Simulation summary

formula & symmetry & system & experiment & functional & remark & result \\
\hline
wurtzite Si0.5Ge0.5 & - & (0001) biaxial strain, ε = -2.4% & Si0.5Ge0.5 (diamond-type random alloy, Fd-3m): highest zone-centre phonon = 490 cm⁻¹ (film, 300 K, Raman scattering) & PBE & without LO-TO splitting & maximum zone-center phonon frequency (no LO-TO splitting) 418 cm^-1 \\
MgO & Fm-3m & uniaxial [111] strain of +3% & unstrained MgO (rock salt, Fm-3m): band gap = 7.83 eV & PBEsol+D3 & - & calculated Eg^dir 4.151 eV \\
GeSi2O6 & C222 & - & - & PBE0 & - & calculated electronic band gap 7.3 eV \\
ordered In0.5Ga0.5As & P-4m2 & at the lattice parameters of InGaP2 & - & r²SCAN & without LO-TO splitting & maximum zone-center phonon frequency (no LO-TO splitting) 284 cm^-1 \\
ZrGeO4 & Cmmm & - & - & PBEsol & - & density 5.663 g/cc; mean nearest-neighbor separation 1.942 Å; length of lattice vector a 6.538 Å; b-axis length 6.679 Å; c lattice constant 3.060 Å; mean Zr-site bond distance (CN = 6) 2.077 Å \\
Li2RhInO4 & P-3m1 & - & - & GW (G0W0@PBE) & - & calculated electronic band gap 1.2 eV \\
ordered Ge0.2Si0.8 & R3m & - & - & r²SCAN+rVV10 & - & V/N 20 Å3/atom \\
Mg4ZrSiO8 & C2/m & - & - & PBEsol & - & electron effective mass m* 0.48 m_0 \\
LiAlBiNbO6 & Pm & - & - & PBE & doubtful: it includes the strain energy of another functional's geometry & formation enthalpy -2.3 eV atom⁻¹ \\
TiSn3S8 & R-3m & -1% uniaxial strain along [1-100] & - & r²SCAN & - & length of lattice vector a 7.322 Å; c lattice constant 17.52 Å; density 4.019 g/cc; mean nearest-neighbor separation 2.507 Å; minimum first-shell distance around Sn 2.558 Å; first-shell Sn bond distance (max.) 2.576 Å \\
ordered Cu3Sn0.5Ge0.5 & Pmm2 & +3% axial strain along [001] at fixed cross-section & - & LDA & - & N(E) within ~0.2 eV of EF 0.290 states/eV per atom \\
CdS & F-43m & on the lattice of CdSe & unstrained CdS (P63mc): Poisson's ratio = 0.38, longitudinal speed of sound = 4.5 km/s (single crystal, 300 K, piezoelectrically active mode); unstrained CdS (hexagonal, class 6mm, P63mc): transverse speed of sound = 1800 m/s (piezoelectrically stiffened shear mode v4D); unstrained CdS (wurtzite, P63mc): Debye temperature = 215 K (calorimetric, low-temperature limit) & LDA & - & ν_VRH 0.280; polycrystalline P-wave velocity 3.803 km s⁻¹; polycrystalline shear wave velocity 2.102 km s⁻¹; Debye temperature ΘD from the average sound velocity 232.7 K \\
ordered W0.5Mo0.5IrCo2 & Amm2 & - & - & PW91 & - & net magnetization 0.2 μB/atom \\
H2CoO2 & P-3m1 & (0001) biaxial strain, ε = -0.8% & - & optB88-vdW & - & spin polarization near the Fermi level -99.92 %; largest single-site spin moment (m_max) 2.613 Bohr magnetons; E(ε) − E(0) 0.135 meV per atom; avg. in-plane stress (+ = tension) -1.406 GPa \\
LuInN2 & P4/mmm & - & - & MACE-MPA-0 (machine-learned potential) & - & min. optical phonon freq. at Γ (imag. as negative) 108.3 cm^-1 \\
GaAl2B2N5 & R3m & - & - & PET-OMat-S (machine-learned potential) & - & K0 223 GPa \\
SbFeNi2O6 & R3 & (0001) biaxial strain, ε = +2% & - & WC & - & net magnetization 0.5 μB/atom \\
YTaO4 & I-4m2 & - & YTaO4 (phase not stated): optical gap = 5.0 eV (luminescence excitation spectrum) & GW (G0W0@PBE) & - & calculated electronic band gap 3.9 eV \\
MgGa2GeN4 & Pmm2 & -2% biaxial strain in the (001) plane & - & PBEsol & - & first-shell N bond distance (max.) 2.075 Å; relative change in the (001) interplanar spacing 2.257 % \\
ordered Sn0.5Ge0.5O2 & Pmn21 & applied [001]–[100] shear of +3.38% & - & GLLB-SC & - & calculated Eg^dir 2.454 eV \\
In2Ga3AlP6 & Cm & - & - & PET-OMat-S (machine-learned potential) & - & Debye temperature ΘD from the average sound velocity 373.1 K \\
cubic perovskite LaAlO3 & - & applied [001]–[110] shear of +2.25% & - & PET-MAD-S 1.6 (machine-learned potential) & without LO-TO splitting & maximum zone-center phonon frequency (no LO-TO splitting) 661 cm^-1 \\
ZrCuPb & P63/mmc & +2.4% biaxial strain in the (0001) plane & - & rev-vdW-DF2 & - & N(E) within ~0.2 eV of EF 0.433 states/eV per atom \\
WZ InP & - & - & InP (P63mc): band gap = 1.42 eV (nanostructure, 300 K, photoluminescence) & PBE & - & calculated Eg^dir 0.504 eV \\
Si4GeC3 & P-43m & +1% axial strain along [111] at fixed cross-section & - & PBE & - & calculated electronic band gap 0.0 eV \\
w-InN & - & - & bulk modulus = 125 GPa (wurtzite, X-ray diffraction) & MACE-MPA-0+D3(BJ) (machine-learned potential) & - & K0 120 GPa \\
HT-LiCoO2 & - & uniaxial [0001] strain of +4.5% & unstrained LiCoO2 (R-3m): volume = 8.06 Å³/atom (diffraction) & revPBE & - & V/N 9 Å3/atom \\
MgSiN2 & R-3m & - & MgSiN2 (Pna21): band gap = 5.6 eV (X-ray emission and absorption) & HSE06@PBE & - & calculated electronic band gap 5.6 eV \\
FeCoB2 & P21/m & (010) biaxial strain, ε = +2.4% & - & PBEsol & - & length of lattice vector a 3.992 Å; b-axis length 2.959 Å; c lattice constant 5.643 Å; density 7.251 g/cc; mean nearest-neighbor separation 1.971 Å; minimum first-shell distance around Fe 2.108 Å \\
MgZnO2 & P3m1 & - & - & revPBE & - & V/N 13 Å3/atom \\
ordered Sc0.625Al0.375N & P2/m & Pm-type order, 54% pairs of dissimilar atoms & - & PBE+D2 & - & calculated electronic band gap 0.5 eV \\
PbCdS2O6 & Pm & +1.5% biaxial strain in the (001) plane, other dimensions held & - & PBEsol & - & calculated electronic band gap 2.4 eV \\